Crystal & Symmetry & Case & Method & Remark & Result & experiment \\
\hline
AuZnGa & P31m & Cu substituting for Au (next to 6 Ga and 3 Zn), 1 in 9 & r2SCAN & - & near-Fermi-level density of states (DOS, window half-width ≈ 0.4 eV) 0.268 states/eV per atom & - \\
PtPd2 & P-3m1 & Ru substituting for Pd (next to 12 Pd), 1 in 16 & PBE & - & lattice constant a 2.781 Å; c lattice constant 13.71 Å; mean dopant–neighbour distance over the 12 closest atoms 2.758 Å; lattice volume change on a per-atom basis -0.484 % & - \\
(11-20)-oriented ordered Mg0.5Zn0.5O surface & P-6m2, no. 187 & 8.8 Å film & LDA & - & valence band maximum below the vacuum level 4.87 eV & - \\
(010)-oriented Ge2N2O surface & Cmc21, no. 36 & 8.8 Å film & PBEsol & - & valence band maximum below the vacuum level 6.50 eV & - \\
α-cristobalite silicon dioxide & P41212, no. 92 & H_i⁰ center, 24-atom cell, O-rich & revPBE & doubtful: it includes the strain energy of another functional's geometry & ΔEf 2.41 eV & - \\
VRh2Sn & I4/mmm, no. 139 & - & LDA (VWN) & - & magnetic moment per atom 0.28 μB/atom & - \\
L12 NbRu3 & Pm-3m & (111) surface, 6.7 Å film & PBE & - & near-Fermi-level density of states (DOS, window half-width ≈ 0.2 eV) 1.336 states/eV per atom & - \\
(0001)-oriented Cu2HfP2 surface & P-3m1, no. 164 & 12.1 Å film & RPBE & doubtful: it includes the strain energy of another functional's geometry & surface energy 0.48 J/m² & - \\
palladium ditelluride (PdTe2) & Pa-3, no. 205 & (001) surface plane, 13.3 Å film & LDA & - & work function Φ 4.85 eV & - \\
K2Hg2BiSb & P-6m2, no. 187 & Hg_Bi⁰ center, 24-atom cell, from the pure elements & PBE+D4 & doubtful: it includes the strain energy of another functional's geometry & ΔEf 0.11 eV & - \\
In3P2As & P3m1 & (11-20) surface, 4.2 Å film & PBEsol & - & calculated electronic band gap 1.72 eV & - \\
ordered Hf0.75Ti0.25N & Pm-3m, no. 221 & - & PBE & - & volume per atom 11.2 Å^3/atom & - \\
elemental silver (Ag) & Fm-3m, no. 225 & N_i⁰ center, 27-atom cell & PBE & doubtful & near-Fermi-level density of states (DOS, window half-width ≈ 0.4 eV) 0.280 states/eV per atom & - \\
argutite (germanium oxide) & - & (100) surface plane, 6.6 Å film & PBEsol & - & conduction band minimum below the vacuum level 6.19 eV & - \\
Zn2SSe & P3m1 & (11-20) surface, 5.8 Å film & LDA & doubtful: it includes the strain energy of another functional's geometry & surface energy 0.54 J/m² & - \\
GaAlIn2O6 & Pm & - & HSE06@PBE & - & calculated electronic band gap 2.77 eV & - \\
niobium disulphide (NbS2) & - & V_S⁰ center in a sheet, 36-atom cell & WC & - & work function Φ 5.93 eV & - \\
CaHfO2Te & I4mm & - & HSEsol & - & calculated Eg^dir 2.377 eV & - \\
Ba2TiNbO6 & P4/mmm & - & LDA & - & near-Fermi-level density of states (DOS, window half-width ≈ 0.4 eV) 0.211 states/eV per atom & - \\
RuCuAl3 & I4mm, no. 107 & Pb_Al center (next to 2 Al, 4 Cu and 4 Ru), 1 in 15 & optB88-vdW & doubtful: it includes the strain energy of another functional's geometry & ΔE_sub 2.67 eV & - \\
(110)-oriented α-caesium chloride surface & Pm-3m, no. 221 & 23.0 Å film & PBE+D3(BJ) & - & conduction band minimum below the vacuum level 0.92 eV & - \\
ordered Ba0.5Sr0.5TiO3 & Cm, no. 8 & V_O⁰ center (site 3 of 4), 30-atom cell, from the pure elements & PBEsol & doubtful: it includes the strain energy of another functional's geometry & ΔEf 5.43 eV & - \\
ordered Sn0.25Ge0.75I2 & R-3m, no. 166 & - & rVV10 & - & elastic tensor component C44 6.14 GPa; largest normal-mode wavenumber at the simulation cell's Brillouin-zone center 155.1 cm^-1; ΔH_mix relative to GeI2 (R-3m) and SnI2 (R-3m) 5.783 meV/atom; Poisson's ratio (Hill) 0.301 & - \\
WTa2 & Fmmm, no. 69 & - & PBEsol & - & near-Fermi-level density of states (DOS, window half-width ≈ 0.2 eV) 0.918 states/eV per atom & - \\
SnPtS4 & C2/m, no. 12 & two-dimensional (2D) nanosheet, 3 layers & optB88-vdW & - & valence band maximum below the vacuum level 6.23 eV & - \\
ordered Zn0.25Hg0.75Te & P-43m, no. 215 & - & PBEsol & - & volume per atom 32.7 Å^3/atom & - \\
NbGe2 & P6222 & - & PBE & - & bulk modulus K 143 GPa & - \\
VS2 & P-3m1 & sheet, 3 layers & LDA & - & work function Φ 5.78 eV & - \\
(110)-oriented HfTaB2 surface & P4/mmm, no. 123 & 9.3 Å film & r2SCAN+rVV10 & doubtful: it includes the strain energy of another functional's geometry & surface energy 2.55 J/m² & - \\
ordered GaAs0.25Sb0.75 & P3m1, no. 156 & V_Ga⁰ center (site 3 of 4), 32-atom cell & PBE & - & average outward movement of the atoms coordinating the defect site -0.300 Å; maximum atomic displacement in the host lattice 0.359 Å & - \\
zinc-blende InSb & F-43m & - & PBE+D3(BJ) & - & volume per atom 35.5 Å^3/atom & volume 34.12 Å³/atom (diffraction) \\
dipotassium selenide (K2Se) & I4/mmm, no. 139 & P_Se center, under +1.5% of biaxial strain in the (001) plane, 1 in 8 & BLYP+D3(BJ) & - & M_tot per cell 1 μB; largest local magnetic moment (spin contribution) 0.741 μB & - \\